Computed values

monoclinic Cr$_{5}$O$_{9}$ (C2/c); r2SCAN+U; net spin moment: 0.86 μB per atom
ZrAu (P4/nmm), no spin; r²SCAN; computed bandgap energy: 0.00 eV
orthorhombic Ga$_{3}$Rh (Cmcm); r2SCAN+DMFT at 600 K with a fixed double counting, paramagnetic; computed paramagnetic-phase band gap from dynamical mean-field theory: 0.0 eV; mass enhancement m*/m from DFT+DMFT: 1.04; Sommerfeld constant per formula unit calculated within DMFT: 3.1 mJ/(mol K²); largest single-axis instantaneous local moment from dynamical mean-field theory: 1.19 Bohr magnetons; largest persistent on-site moment along one axis in the paramagnetic DMFT solution: 0.01 Bohr magnetons
AgGa4P3Se2 (C2); r2SCAN+rVV10; formation energy per atom: -0.48 eV/atom
monoclinic BrSb (P2$_{1}$/m); r2SCAN+rVV10; inter-chain binding energy per unit length: 214 meV/Å
monoclinic OSZn$_{2}$ (P2$_{1}$), spin polarisation off; r2SCAN+rVV10; crystal density: 4.75 g/cm^3; cohesive energy E$_{c}$: 3.57 eV/atom
NiFeHTeO6 (P21); r2SCAN+U; formation energy per atom: -1.34 eV/atom
orthorhombic GeO$_{4}$Tc (Pmn2$_{1}$); HSE; computed direct band gap: 2.66 eV; crystal density: 6.41 g/cm^3; signed distance to the hull of all other phases (positive above): 24 meV/atom
BaSrCrRuO6 (P63mc); r²SCAN; net spin moment: 0.40 μB per atom
orthorhombic Co$_{5}$Mn$_{2}$Sn (Amm2), double counting: fixed, kelvin: 600; r2SCAN+DMFT at 600 K with a fixed double counting; smaller of the magnetic-ion shares of the valence and conduction band edge states in DMFT, taken as 0 when no gap exists or a wide band sets it: 0.00 %
orthorhombic Cd$_{3}$HgTe$_{4}$ (Pmn2$_{1}$); r2SCAN+rVV10; V/N: 34.7 Å³/atom
ScTiIr2 (Fm-3m); r²SCAN; crystal density: 12.57 g/cm^3; cohesive energy E$_{c}$: 6.69 eV/atom; electronic DOS g(E$_{F}$): 0.662 per eV per atom
monoclinic Bi$_{2}$HfMnS$_{6}$ (P2$_{1}$/c); r2SCAN+rVV10; maximum on-site magnetic moment: 4.25 Bohr magnetons; saturation magnetization: 0.00 T; magnetic energy difference ΔE = E$_{other}$ − E$_{FM}$ (lowest-energy other order): -13 meV per magnetic atom
tetragonal CMoV (I4$_{1}$md); r²SCAN; crystal density: 7.45 g/cm^3; signed distance to the hull of all other phases (positive above): 201 meV/atom; cohesive energy E$_{c}$: 6.20 eV/atom; electronic DOS g(E$_{F}$): 0.65 per eV per atom
BaPdAs2 (Cmcm); r²SCAN; V/N: 23.6 Å³/atom
tetragonal SiZr$_{3}$ (P4$_{2}$/n), spin polarisation off; r²SCAN; V/N: 20.7 Å³/atom
hexagonal IrLiP$_{2}$ (P6$_{3}$/mmc); HSEsol; formation energy per atom: -0.72 eV/atom
Ag5Au3Si2 (Pmma); r²SCAN; V/N: 18.0 Å³/atom
Sr2Lu2O5 (P2/c); r²SCAN; net spin moment: 0.00 μB per atom
cubic MnO (F$\bar{4}$3m); r2SCAN+U; bulk modulus B$_{0}$: 119 GPa [measured: MnO (Fm-3m): bulk modulus = 144 GPa (298 K, isothermal)]
hexagonal BOs$_{3}$Si$_{2}$Zr$_{3}$ (P$\bar{6}$2m), (0001) surface plane; r²SCAN; surface energy σ: 2.68 J/m^2
tetragonal Fe$_{3}$Pd$_{2}$Pt (P4/mmm); r²SCAN; crystal density: 11.56 g/cm^3; signed distance to the hull of all other phases (positive above): 15 meV/atom; cohesive energy E$_{c}$: 4.83 eV/atom; electronic DOS g(E$_{F}$): 0.61 per eV per atom
monoclinic N$_{5}$Ta$_{2}$V (P2$_{1}$/c); r²SCAN; formation energy per atom: -1.09 eV/atom
orthorhombic Br$_{6}$PoRu (Fdd2); r2SCAN+rVV10; crystal density: 5.27 g/cm^3; signed distance to the hull of all other phases (positive above): 37 meV/atom; cohesive energy E$_{c}$: 2.67 eV/atom
monoclinic CCl$_{6}$Ho (P2/m); r2SCAN+rVV10; crystal density: 2.95 g/cm^3; signed distance to the hull of all other phases (positive above): 63 meV/atom
Zn3MoO6 (P31m); r²SCAN; computed bandgap energy: 2.98 eV
monoclinic Al$_{2}$O$_{3}$ (C2/m), (100) surface plane; r²SCAN; surface energy σ: 1.08 J/m^2 [measured: Al2O3 (phase not stated): mean surface energy = 0.905 J/m² (face)]
rhombohedral CuS (R$\bar{3}$m); the learned potential PET-MAD, at its own relaxed structure and not DFT's; equilibrium volume predicted by a machine-learned interatomic potential: 17.27 Å³/atom; MLIP formation energy (MLIP-relaxed structures): -0.260 eV/atom; ML-potential decomposition energy (negative if stable, all structures relaxed with the same potential): 23 meV/atom [measured: CuS (P63/mmc): volume = 16.96 Å³/atom (295 K, diffraction); CuS (hexagonal, P63/mmc): formation enthalpy = -53 kJ/mol]
hexagonal HfSe (P$\bar{6}$m2); r²SCAN; crystal density: 11.06 g/cm^3; cohesive energy E$_{c}$: 5.78 eV/atom; electronic DOS g(E$_{F}$): 0.063 per eV per atom
hexagonal Li$_{4}$Mn$_{3}$O$_{9}$Sn$_{2}$ (P6$_{3}$cm); r2SCAN+U; crystal density: 4.82 g/cm^3; signed distance to the hull of all other phases (positive above): 40 meV/atom
InHf2TaO8 (I-42m), (102) surface; r²SCAN; surface energy σ: 1.54 J/m^2
monoclinic Mn$_{13}$Pd$_{7}$Zn (C2); r²SCAN; formation energy per atom: -0.36 eV/atom